DFT results

Formula & Space group & Case & Functional & ΔH$_f$ [eV per atom] & lab value \\
\hline
monoclinic GdBiO$_3$ & Cm & - & r2SCAN & -2.46 & - \\
Rb3Ti3P7S25 & P63 & - & r2SCAN+rVV10 & -0.80 & - \\
Mn3FeO8 & R-3m & - & r2SCAN+U+rVV10 & -1.60 & - \\
rhombohedral Ca$_2$PtAl & R3m & - & r2SCAN+rVV10 & -0.69 & - \\
β-bismuth(III) oxide & - & - & r2SCAN & -1.27 & Bi2O3 (P21/c): formation enthalpy -578.2 kJ/mol (298 K) \\
monoclinic AgAu$_2$F$_8$ & P2$_1$/c & - & r2SCAN & -1.24 & - \\
hexagonal ScPtIn & P-62m & - & r2SCAN & -1.03 & - \\
IrAl0.5Sc0.5 & Pm-3m & random alloy & r2SCAN & -1.06 & - \\
Mg$_{0.5}$Sc$_{0.5}$B$_2$ & P6/mmm & random solid solution & r2SCAN & -0.54 & - \\
AgInS$_{0.75}$Te$_{1.25}$ & I-42d & random solid solution & r2SCAN+rVV10 & -0.39 & - \\
high-temperature germanium(IV) sulfide & - & - & r2SCAN+rVV10 & -0.39 & formation enthalpy -125 kJ/mol (at 298 K, by fluorine bomb calorimetry) \\
KPbAsF6 & P3 & - & r2SCAN+rVV10 & -2.55 & - \\
trigonal Al$_4$V$_2$O$_9$ & P-3c1 & - & r2SCAN+U & -3.07 & - \\
triclinic copper metavanadate & P-1 & - & r2SCAN & -2.12 & - \\
WSe$_{1.25}$S$_{0.75}$ & P6$_3$/mmc & random solid solution & r2SCAN+rVV10 & -0.72 & - \\
RuSi0.891Ge0.109 & P213 & random alloy & r2SCAN & -0.61 & - \\